Simulation summary

formula & space group & case & expt. & theory & remark & result \\
\hline
rhombohedral K2Sn2O3 & R-3m, #166 & - & - & HSE & - & calculated electronic band gap 1.6 eV \\
PtCuZnGa & F-43m, #216 & - & - & r2SCAN+rVV10 & - & formation energy per atom -0.4 eV/atom \\
zinc tin nitride & P-4m2, #115 & - & - & HSE & - & calculated minimum vertical gap between the valence and conduction bands 1.17 eV; calculated electronic band gap Eg with SOC included 1.17 eV; density 6.56 g/cc; decomposition energy ΔEd (compound minus competing phases) 40 meV atom⁻¹ \\
KBa2AsO & Pnma, #62 & - & - & HSE & - & calculated minimum vertical gap between the valence and conduction bands 1.38 eV; calculated electronic band gap Eg with SOC included 1.32 eV \\
(100)-oriented Cs2La2Ti3O10 surface & P2_1/c, #14 & - & - & r²SCAN & - & surface energy γ 0.1 J/m2 \\
(001)-oriented RbCu2PaS4 surface & C2/m, #12 & - & - & r²SCAN & may be polar & surface energy γ 0.5 J/m2 \\
niobium monoarsenide & I4_1md, #109 & - & band gap = 0 eV (metallic, no gap) & r2SCAN+rVV10 & - & calculated electronic band gap 0.0 eV \\
(001)-oriented CrTi23O48 surface & Cm, #8 & on: anion & - & r2SCAN+U & - & adsorption energy of atomic hydrogen on a surface anion -1.75 eV \\